Benchmark for Na4Al3Ge3O12I (P-43n)

Volume
- calculated, r2SCAN: 16.78 Å³/atom
- expt.: 16.79 Å³/atom (diffraction)